First-principles data

At the r²SCAN level, tetragonal AgNiTi<sub>4</sub> [P4/mmm, No. 123] shows a volumetric mass density of 6.27 g/cc, an energy above the convex hull of competing phases of -1 meV per atom, a cohesive energy per atom of 4.54 eV atom⁻¹ and a Fermi-level density of states of 0.69 per eV per atom. According to r²SCAN, cubic K<sub>2</sub>TeBr<sub>6</sub> has an electronic dielectric permittivity ε<sub>el</sub> (r2SCAN meta-GGA) of 4.02. According to GGA-PBE, ZrIn3 [I4/mmm] has a volume of 22.9 Å³/atom. At the r2SCAN+rVV10 level, orthorhombic PdK<sub>2</sub>BrF<sub>3</sub> [Amm2, No. 38] shows a volume of 19.4 Å³/atom. At the r2SCAN+rVV10 level, tetragonal Nb<sub>2</sub>Ta<sub>3</sub>S<sub>2</sub> [I4/mmm, No. 139] shows a magnetic moment per atom of 0.00 Bohr magnetons per atom. According to r²SCAN, TiV4Al2C3 [R-3m] has a B<sub>0</sub> of 193 GPa. According to r2SCAN+rVV10, hexagonal Cu<sub>4</sub>K<sub>2</sub>S<sub>3</sub> [P6<sub>3</sub>/mcm, No. 193] has an E<sub>form</sub> of -0.53 eV atom⁻¹. At the GGA-PBE level, rhombohedral TaCsCl<sub>6</sub> [R-3, No. 148] shows a magnetic moment per atom of 0.00 Bohr magnetons per atom. According to r²SCAN, Pd5CdSe [P4/mmm] has a volumetric mass density of 10.47 g/cc, an energy above the convex hull of competing phases of -31 meV per atom, a cohesive energy per atom of 3.76 eV atom⁻¹ and a Fermi-level density of states of 0.34 per eV per atom. According to GGA-PBE, La2Ni4Zn3 [R-3m] has a volumetric mass density of 7.78 g/cc, an energy above the convex hull of competing phases of 75 meV per atom, a cohesive energy per atom of 3.72 eV atom⁻¹ and a Fermi-level density of states of 0.66 per eV per atom. According to r²SCAN, orthorhombic Ti<sub>2</sub>EuNaO<sub>6</sub> [Pmc2<sub>1</sub>, No. 26] has a volume of 11.2 Å³/atom. According to r2SCAN+rVV10 with independent particles and HSE06's gap, tetragonal WOBr<sub>4</sub> [I4, No. 79] (gap: HSE06, wavelength: 589, thickness: 500) has an ion-clamped dielectric constant within the independent-particle approximation (IPA) of 7.03. At the r²SCAN level, tetragonal Al<sub>4</sub>NiSc<sub>2</sub>Si<sub>2</sub> [I4/mmm, No. 139] shows a volumetric mass density of 3.51 g/cc, a cohesive energy per atom of 4.64 eV atom⁻¹ and a Fermi-level density of states of 0.32 per eV per atom. According to PBE, from the elastic constants, hexagonal Lu<sub>2</sub>Li<sub>5</sub>B<sub>2</sub> [P-6m2, No. 187] has a v<sub>L</sub> (polycrystal) of 3.82 km/s, a S-wave velocity V<sub>S</sub> of the polycrystalline aggregate of 2.25 km/s and a Debye temperature (T<sub>D</sub>) derived from the elastic tensor of 245 K. According to r2SCAN+D4, triclinic HCl<sub>3</sub>O<sub>5</sub> [P1, No. 1] has a magnetic moment per atom of 0.00 Bohr magnetons per atom. According to r2SCAN+U, TlCrVCl6 [C2/m] has an energy above the convex hull of competing phases of 36 meV per atom. At the r2SCAN+rVV10 level, orthorhombic ThCuCsSe<sub>3</sub> [Cmcm, No. 63] shows a volumetric mass density of 6.11 g/cc and a cohesive energy per atom of 4.79 eV atom⁻¹. According to r²SCAN, orthorhombic FeTi<sub>4</sub>B<sub>6</sub> [Cmmm, No. 65] has a volume of 9.4 Å³/atom. According to GGA-PBE, rhombohedral Rh<sub>2</sub>Y<sub>3</sub>As<sub>2</sub> [R-3m, No. 166] has a magnetic moment per atom of 0.10 Bohr magnetons per atom. According to r²SCAN, triclinic TcZnCu<sub>2</sub>O<sub>6</sub> [P1, No. 1] has a maximum local moment m<sub>max</sub> of 0.63 Bohr magnetons. At the r²SCAN level, tetragonal PdLi<sub>2</sub>F<sub>6</sub> [P4<sub>2</sub>/mnm, No. 136] shows a magnetic moment per atom of 0.00 Bohr magnetons per atom. According to GGA-PBEsol, trigonal NdLi<sub>2</sub>Te<sub>2</sub> [P-3m1, No. 164] has an E<sub>form</sub> of -1.19 eV atom⁻¹. At the r²SCAN level, tetragonal IrSrGeSb<sub>2</sub> [I4mm, No. 107] shows a magnetic moment per atom of 0.00 Bohr magnetons per atom. According to GGA-PBE, ZrNBr [R-3m] has a calculated energy gap of 1.59 eV. At the HSE06 level, K2AgIrCl6 [P-3m1] shows a calculated energy gap of 3.27 eV. According to r²SCAN, rhombohedral BaCo<sub>2</sub>As<sub>2</sub>O<sub>8</sub> [R-3, No. 148] has a calculated energy gap of 1.17 eV. At the r2SCAN+U level, triclinic NiCsO<sub>2</sub> [P-1, No. 2] shows a volumetric mass density of 4.24 g/cc and an energy above the convex hull of competing phases of 31 meV per atom. According to r2SCAN+U+rVV10, monoclinic V<sub>2</sub>Tl<sub>2</sub>HBr<sub>5</sub> [Cm, No. 8] has a maximum local moment m<sub>max</sub> of 1.95 Bohr magnetons, a saturation magnetisation μ_0M_s of 0.00 T and a FM stabilisation energy against the most favourable competing order of -134 meV per magnetic atom. At the HSE06 level, monoclinic ZnHgGeS<sub>4</sub> [Pc, No. 7] shows an E<sub>form</sub> of -0.50 eV atom⁻¹. At the r²SCAN level, Li2Be3GeN4 [C2/m] shows a magnetic moment per atom of 0.00 Bohr magnetons per atom. At the rev-vdW-DF2 level, tetragonal PdTeI [P4<sub>2</sub>/mmc, No. 131] shows an E<sub>form</sub> of 0.05 eV atom⁻¹. Experiment gives MnLa2BaS5 (I4/mcm) a volume of 24.61 Å³/atom (diffraction). At the GGA-PBE level, tetragonal MnLa<sub>2</sub>BaS<sub>5</sub> [I4/mcm, No. 140] shows a volume of 24.5 Å³/atom.